First-principles data

Within HSE06 hybrid DFT, the Si_Sn defect in cubic Ca2Sn (1 out of 8) is found to have a theoretical widest band gap in the vicinity of the Fermi level of 0.947 eV and a theoretical highest occupied to lowest unoccupied eigenvalue gap of 0.947 eV. As measured, undoped Ca2Sn (PbCl2 type, Pnma) has a band gap of 0.9 eV. Within HSE06 hybrid DFT, the B_C defect in LiCO2 in P2_1/c (1 out of 8) (remark: doubtful) is found to have a theoretical widest band gap in the vicinity of the Fermi level of 2.394 eV. The neutral V_O defect in YTaN2O in Pmc2_1 (40 atoms/cell) was studied in TM, where its theoretical widest band gap in the vicinity of the Fermi level equals 1.338 eV and its theoretical highest occupied to lowest unoccupied eigenvalue gap equals 0.776 eV. In experiments on undoped YTaN2O (alloy, Pnma), the band gap is 2.1 eV (diffuse reflectance). The F_O defect (4-fold site) in CaCuPtO4 in Imma (1 out of 16) was studied in HSE06 hybrid DFT, where its theoretical widest band gap in the vicinity of the Fermi level equals 1.051 eV, its theoretical highest occupied to lowest unoccupied eigenvalue gap equals 0.419 eV, its total magnetic moment per cell equals 3 μ_B and its largest on-site spin moment equals 0.702 μ_B. Within SG4, a neutral In interstitial in In5GaAl2As8 in Pm (32-atom cell) is found to have a theoretical widest band gap in the vicinity of the Fermi level of 0.281 eV and a theoretical highest occupied to lowest unoccupied eigenvalue gap of 0.000 eV. Within B3LYP, the neutral F_i defect in Rb2OsF2Cl4 in C2/m (36 atoms/cell) is found to have a theoretical widest band gap in the vicinity of the Fermi level of 0.920 eV, a theoretical highest occupied to lowest unoccupied eigenvalue gap of 0.478 eV, a total magnetic moment per cell of 9 μ_B and a largest on-site spin moment of 1.380 μ_B. Within DFT (PBEsol), Na2MgAlF7 in Imma is found to have a theoretical widest band gap in the vicinity of the Fermi level of 6.743 eV and a theoretical highest occupied to lowest unoccupied eigenvalue gap of 6.743 eV. Within HSE06 hybrid DFT, InGa2Al5N8 in P3m1 is found to have a theoretical widest band gap in the vicinity of the Fermi level of 2.640 eV and a theoretical highest occupied to lowest unoccupied eigenvalue gap of 2.640 eV. Within DFT (PBEsol), Cu2ZnSnO4 in C2/m is found to have a theoretical widest band gap in the vicinity of the Fermi level of 0.398 eV and a theoretical highest occupied to lowest unoccupied eigenvalue gap of 0.398 eV. Within LDA+U, a neutral vanadium antisite on the iron site in FeVO4 in I-4m2 (24 atoms/cell) is found to have a theoretical widest band gap in the vicinity of the Fermi level of 1.348 eV and a theoretical highest occupied to lowest unoccupied eigenvalue gap of 0.261 eV. Experiment gives undoped FeVO4 (phase I, P-1) a band gap of 2.1 eV. Within HSE06 hybrid DFT, the neutral Br_S defect (3-fold site) in MgMnBi2S4Br2 in C2/m (30 atoms/cell) (remark: not the ground state) is found to have a theoretical widest band gap in the vicinity of the Fermi level of 1.360 eV, a theoretical highest occupied to lowest unoccupied eigenvalue gap of 0.545 eV, a total magnetic moment per cell of 14 μ_B and a largest on-site spin moment of 4.545 μ_B. As substituting for P in KZnP in P63/mmc (1 in 8) was studied in ωB97X, where its theoretical widest band gap in the vicinity of the Fermi level equals 5.847 eV and its theoretical highest occupied to lowest unoccupied eigenvalue gap equals 5.847 eV.